Computed values

crystal	space group	case	functional	remark	result	measured
RbIrGe	Cmcm, orthorhombic	-	r2SCAN	-	E_form -0.3 eV/atom	-
Sr3Sb2O3	P63	interstitial H	r2SCAN, against HSE06's band edges	-	donor ionization energy 1.10 eV; interstitial hydrogen acceptor energy E_A − E_V 1.18 eV; distance of the deepest charge transition level from the closer band edge 1.10 eV	-
Ca2Y3Au4	I4/mmm, tetragonal	-	r2SCAN+rVV10	-	ρ 8.43 g/cm^3; energy above the convex hull of competing phases 42 meV/atom; atomization energy per atom 4.42 eV/atom; N(E_F) 0.64 per eV per atom	-
YNi4Sn2	P42/mnm, tetragonal	-	r2SCAN	the magnetic order is undecided	magnetic moment 0.1 μ_B/atom	-
Sn4TeSe3	Pm	-	HSE06	-	theoretical band gap 0.8 eV	-
CsTaB6O12	R-3, rhombohedral	-	r2SCAN+rVV10	-	E_form -2.7 eV/atom	-
RbTl3O2F4	Pmc21, orthorhombic	-	r2SCAN+rVV10	-	ρ 7.96 g/cm^3; atomization energy per atom 3.51 eV/atom	-
Ba2Pd2As	Immm	(100) surface	r2SCAN	-	surface energy σ 0.5 J m-2	-
Mo2Ga2C	P63/mmc, hexagonal	-	r2SCAN	-	magnetic moment 0.0 μ_B/atom	-
AgSnF7	P-1, triclinic	-	r2SCAN+rVV10	-	E_form -2.0 eV/atom	-
fcc copper	-	-	r2SCAN	-	ρ 9.22 g/cm^3; energy above the convex hull of competing phases 0 meV/atom; atomization energy per atom 3.89 eV/atom; N(E_F) 0.28 per eV per atom	density 8960 kg/m³, or 8.96 g/cm³ (at STP), cohesive energy 3.49 eV per atom (fcc)
Na3O(NO2)	P-421m, tetragonal	-	r2SCAN	-	ρ 2.33 g/cm^3; energy above the convex hull of competing phases 30 meV/atom; atomization energy per atom 3.47 eV/atom	Na3O(NO2) (anti-perovskite type, Pm-3m): density 2.2 g/cm³ (measured density)
LaIrSi	P213, cubic	(110)-oriented surface	RPBE	-	hydrogen adsorption energy calculated with the RPBE functional -0.76 eV; E_ads of CH3 (RPBE) 0.15 eV; H adsorption energy minus CH3 adsorption energy (RPBE) -0.91 eV	-
Cu2ZrSn	P63/mmc, hexagonal	-	r2SCAN	-	E_form -0.3 eV/atom	-
CsBaAu2	Pmmn, orthorhombic	(001)-oriented surface	PBE	-	surface energy σ 0.0 J m-2	-
Pd2B	Pnnm, orthorhombic	-	PBE	-	E_form -0.3 eV/atom	-
BaNiSi2	Cmcm, orthorhombic	-	r2SCAN	-	magnetic moment 0.0 μ_B/atom	-
BaPS4	P-1, triclinic	-	r2SCAN+rVV10	-	ρ 2.79 g/cm^3; energy above the convex hull of competing phases 105 meV/atom; atomization energy per atom 4.08 eV/atom	-
fluorite neptunium dioxide	-	-	HSE06	-	volume 13 Å³ per atom	volume 13.37 Å³/atom (diffraction)
Ba(BrO3)Br	Pnma, orthorhombic	-	r2SCAN	-	magnetic moment 0.0 μ_B/atom	-
AcIn	Pm-3m	(110) surface	r2SCAN+rVV10	-	workfunction 3.2 eV	-
takedaite (calcium orthoborate)	-	-	r2SCAN	-	volume 11 Å³ per atom	volume 11.60 Å³/atom (diffraction)
ε1-Cu3Ge	Pmmn	-	r2SCAN	-	magnetic moment 0.0 μ_B/atom	-
MgGa2GeO6	R3, rhombohedral	-	r2SCAN+rVV10, averaged at 300 K	-	average hole effective mass 2.65 m0	-
WSe2, doped with 10^18 cm⁻³ As, grown at 1100 °C with anion share 0.1	-	-	VASP (PBEsol)	-	log₁₀ of the valence-band hole concentration in cm⁻³ 17.78; acceptor ionization energy 0.0789 eV; log10 concentration at the solubility limit (at./cm³) 20.11; supersaturation (μ − μ_sat) -0.761 eV	-
MgPdAu4Zn4	R-3m, rhombohedral	-	r2SCAN	-	magnetic moment 0.0 μ_B/atom	-
PbPaF7	P21/m, monoclinic	-	r2SCAN	-	E_form -3.6 eV/atom	-
LiCaPtSb	F-43m, cubic	(100)-oriented surface	r2SCAN	-	surface energy σ 0.6 J m-2	-
HfO2: the (−111) surface of monoclinic HfO2 with 2 Cl, 2 F and 2 H added, structure 38bf9e	-	-	r2SCAN	-	energy relative to the initial configuration -0.65 eV	-
TaWSi4	C2/m, monoclinic	-	r2SCAN	-	volume 14 Å³ per atom	-
Co11Ni12B6	Fm-3m, cubic	-	r2SCAN	-	E_form -0.1 eV/atom	-
BaIrP	P4/nmm, tetragonal	-	r2SCAN	-	theoretical band gap 0.0 eV	-